HSE06 gives MgBe2(PO4)2 [P-4] a calculated min. direct gap of 7.89 eV, a ρ of 2.70 g cm⁻³ and a decomposition energy (negative if stable) of 45 meV/atom.

HSE06 gives CsAuAs [Cmce] a calculated min. direct gap of 1.51 eV.

HSE06 gives LiLa2AsO6 [C2/m] a calculated min. direct gap of 5.61 eV.

HSE06 gives CsCuWSe4 [Pma2] a calculated min. direct gap of 2.04 eV.

HSE06 predicts that Ba2PbWO6 [P21/c] has a calculated min. direct gap of 3.01 eV.

PBE gives NaGaSi2O6 [C2/c] a calculated min. direct gap of 4.26 eV.

When MgSiAs2 (I-42d) is measured, the band gap is 1.83 eV. HSE06 predicts that chalcopyrite MgSiAs2 [I-42d] has a calculated min. direct gap of 1.82 eV, a ρ of 3.58 g cm⁻³ and a decomposition energy (negative if stable) of -14 meV/atom.

HSE06 predicts that CsGeICl2 [Cm] has a calculated min. direct gap of 2.38 eV, a ρ of 3.31 g cm⁻³ and a decomposition energy (negative if stable) of 12 meV/atom.

Experimentally, In0.5Al0.5P (zincblende random alloy, F-43m) has a smallest direct gap of 2.6 eV (film, low-temperature optical absorption). HSE06 predicts that ordered In0.5Al0.5P [Pna21] has a calculated min. direct gap of 2.54 eV.

HSE06 predicts that PbThF6 [P-62c] has a calculated min. direct gap of 6.32 eV.

r²SCANh gives BiHfO3Br [P4/nmm] a calculated min. direct gap of 4.32 eV, a ρ of 8.85 g cm⁻³ and a decomposition energy (negative if stable) of 92 meV/atom.

r²SCANh gives ordered Ba0.2Ca0.8S [C2/m] a calculated min. direct gap of 3.80 eV and a ρ of 3.03 g cm⁻³.